Calculated properties

Formula; Symmetry; Case; Method; Remark; Result; experimental value
Li₂O; Fm3̄m; +2% (111) biaxial strain; PBE; -; "strain energy 3.344 meV per atom; ⟨σ_∥⟩ (tension positive) 3.047 GPa"; -
fluorite TiO2; Fm-3m; -; PBE; -; volume 9.4 Å³/atom; TiO2 (P42/mnm): volume 10.41 Å³/atom (diffraction)
Nb2CN; P4/mmm; -; vdW-DF-cx; doubtful: it includes the strain energy of another functional's geometry; relative energy vs. R3̄m ordering 30.93 meV per atom; -
ordered In₀.₅Ga₀.₂₅Al₀.₂₅As; Pmm2; +3.6% [100]/[001] shear strain; PBE; doubtful: the gap is so narrow that the bands may be crossed or inverted; calculated minimum direct band gap 0.111 eV; -
PrNi₂B₂C; I4/mmm; +2.4% (110) biaxial strain, out-of-plane dimension fixed; SevenNet-0 (machine-learned potential); -; "strain energy 15.91 meV per atom; ⟨σ_∥⟩ (tension positive) 8.765 GPa"; -
NbSiC₂; Cm; -; SevenNet-0 (machine-learned potential); -; lowest optical phonon frequency at Γ (imaginary shown as negative) 55.43 cm-1; -
Pd₅InSn; R3m; -; PBE; -; formation energy per atom -0.36 eV atom⁻¹; -
ordered In₀.₇₅Ga₀.₂₅P; P4̄3m; +1.2% (111) biaxial strain; HSE06@PBE; -; calculated minimum direct band gap 1.137 eV; In0.75Ga0.25P (P63mc): band gap 1.6 eV (nanostructure, 10 K, photoluminescence assigned to band-to-band emission)
TlInSe₂; I4/mcm; -; PBE; -; K_0 23 GPa; -
MgS; Fm3̄m; same cell size and shape as MgSe; PBEsol; -; "ν_VRH 0.174; longitudinal wave velocity of the polycrystalline aggregate 6.021 km/s; transverse wave speed c_T in a polycrystalline solid 3.782 km/s; Debye temperature Θ_D from the average sound velocity 454.9 K"; -
Ba₂GdSbO₆ double perovskite; -; -; PBE+U; -; volume 15.7 Å³/atom; -
GeSi₂O₆; C2; +1.6% (001) biaxial strain; PBE; doubtful; hole effective mass m_h* harmonically averaged over directions 3.594 m₀; -
matlockite-type BaFI; P4/nmm; -; PBE; -; formation energy per atom -2.97 eV atom⁻¹; -
IrRh; Pmmm; -0.5% strain applied along the [001] axis; r2SCAN; -; calculated band gap 0.00 eV; -
EuY₃Pd₄Ge₄; Pmmn; -; PBE+U; -; largest local spin magnetic moment μ_spin 6.680 μB; -
LiIn2; P-3m1; -; r2SCAN; -; average Fermi velocity 10.14 10⁵ m/s; -